Computed values

[GW (G0W0 from PBE)] KI in Fm-3m, cubic: calculated bandgap = 6.3 eV [experiment: band gap 6.17 eV]
[HSE06@PBE] BaSr3Te4 in Pm-3m, cubic: calculated bandgap = 2.3 eV
[LDA] Be8Se5S3 in I-4m2, tetragonal: calculated bandgap = 3.5 eV
[r²SCAN] fcc Pt, uniaxial strain ∥ [110]: +4.5%: calculated bandgap = 0.0 eV [experiment: unstrained Pt (Fm-3m): band gap 0 eV (a metal, no gap)]
[PBE0] wurtzite GaN in P63mc: calculated bandgap = 3.8 eV [experiment: band gap 3.3 eV (0 K, direct)]
[r2SCANh] HgZnTe2 in P3m1, trigonal: calculated bandgap = 1.0 eV
[r²SCAN] Li2O in Fm-3m, cubic: calculated bandgap = 5.7 eV [experiment: optical gap 6.6 eV (optical absorption)]
[vdW-DF-C09] MgAg2Cd in Fm-3m, cubic, constrained to the MgAg2Zn lattice: calculated bandgap = 0.0 eV